Calculated properties

AlHf₂IrLi₂PtSn [R3m, no. 160] (temperature: 300, doping: 20) was studied in a constant relaxation time in r2SCAN with spin-orbit coupling, where its thermopower at 300 K for electron doping of 10²⁰ cm⁻³ within the constant scattering time approximation equals -356 uV/K and its S (p-type, 10²⁰ cm⁻³, 300 K, constant τ) equals 308 uV/K.
Within DFT-r2SCAN, MnAu₆Zn intermetallic [C2/m, no. 12] is found to have a ρ_calc of 16.04 g/cm³, an energy above the lowest-energy combination of other phases of 20 meV/atom, a cohesive energy of 3.33 eV atom⁻¹ and a DOS at EF of 0.26 per eV per atom.
Co₂HMnO₆ [Pmn2₁, no. 31] was studied in DFT-r2SCAN, where its direction-averaged CLTE at 300 K (full QHA with r2SCAN) equals 6.9 ppm/°C and its absolute ratio of negative- to positive-Grüneisen mode contributions to thermal expansion at 300 K, calculated with r²SCAN equals 0.00 %.
Within DFT-r2SCAN, La₂ScAlO₆ (lanthanum scandium aluminum oxide) [P2₁/c, no. 14] is found to have a ρ_calc of 6.12 g/cm³, an energy above the lowest-energy combination of other phases of 17 meV/atom and a cohesive energy of 6.96 eV atom⁻¹.
Within r2SCAN+U, NiCr₃O₆ (nickel chromium oxide) [Pc, no. 7] is found to have a maximum local magnetic moment of 2.30 μB, a magnetisation μ0M of 0.00 T, an unsigned degree of spin polarisation at EF of 0.00 % and an energy advantage of parallel spin alignment over the best alternative arrangement of -8.4 meV per magnetic atom.
Within DFT-r2SCAN, Ge₃N₅Y [Pna2₁, no. 33] is found to have a formation enthalpy of -0.46 eV atom⁻¹.
Within r2SCAN+rVV10, FeInIrS₅ (iron indium iridium sulfide) [C2/m, no. 12] is found to have a maximum local magnetic moment of 3.37 μB, a magnetisation μ0M of 0.00 T, an unsigned degree of spin polarisation at EF of 0.00 % and an energy advantage of parallel spin alignment over the best alternative arrangement of -279 meV per magnetic atom.
The (211) facet of La₃Rh₃Sb₄ (lanthanum rhodium antimonide) [I-43d, no. 220] was studied in DFT-r2SCAN, where its γ_surf equals 0.87 J/m².
Au₂Sn₃ intermetallic [P6₃/mmc, no. 194] (non-spin-polarized) was studied in DFT-r2SCAN, where its volume equals 26.1 Å³/atom.
Ni₂WAl intermetallic [P-1, no. 2] was studied in DFT-r2SCAN, where its DOS at EF equals 0.47 per eV per atom.
Within DFT-r2SCAN, Co₂FeAl intermetallic [P4/mmm, no. 123] is found to have a K0 of 199 GPa.
TiTcO4 [Pnc2] was studied in DFT-r2SCAN, where its energy gain of the most stable altermagnetic configuration over the lowest non-altermagnetic one equals -1.1 meV per magnetic atom.
half-Heusler LiMgP [F-43m, no. 216] was studied in DFT-r2SCAN, where its r2SCAN electronic dielectric constant equals 6.18.
NbFeNiAs [P42/mmc] was studied in r2SCAN+rVV10, where its magnetic moment per atom equals 0.00 μB/atom.
Within r2SCAN+U, FeH₂Mg₂O₂₀P₄V₄ [P-1, no. 2] is found to have a K0 of 134 GPa.
Sc₂Se₆SiSn [P-1, no. 2] was studied in r2SCAN+rVV10, where its formation enthalpy equals -1.16 eV atom⁻¹.
Ag₂O₅Si [C2/m, no. 12] was studied in DFT-r2SCAN, where its formation enthalpy equals -1.13 eV atom⁻¹.
Within DFT-r2SCAN, La₅RuSn₃ intermetallic [P6₃/mcm, no. 193] is found to have a H₂ uptake by weight in the first reaction step of 0.26 %.
Sr₃FeN₃ (strontium iron nitride) [P6₃/m, no. 176] was studied in DFT-r2SCAN, where its volume equals 18.9 Å³/atom.
Within DFT-r2SCAN, Zr₂Nb₆Mn₉Be₂ intermetallic [P-6m2, no. 187] is found to have a G-modulus of 85 GPa and a Young's modulus of 199 GPa.
Li8Mn3Si4O15 [Cm] was studied in r2SCAN+U (remark: the magnetic order is undecided), where its energy advantage of parallel spin alignment over the best alternative arrangement equals -174 meV per magnetic atom.
VAg₂As₂ (vanadium silver arsenide) [C2/m, no. 12] was studied in r2SCAN+rVV10 (remark: the magnetic order is undecided), where its magnetic moment per atom equals 0.00 μB/atom.
Within DFT-r2SCAN, the (01-12) facet of MnCu₄Ga intermetallic [P-3m1, no. 164] is found to have a work function Φ of 4.38 eV.
Measurements on WO3 (P21/c) find a formation enthalpy of -842.9 kJ/mol. Within r2SCAN+rVV10, WO₃ (tungsten oxide) [P6₃, no. 173] is found to have a formation enthalpy of -2.32 eV atom⁻¹.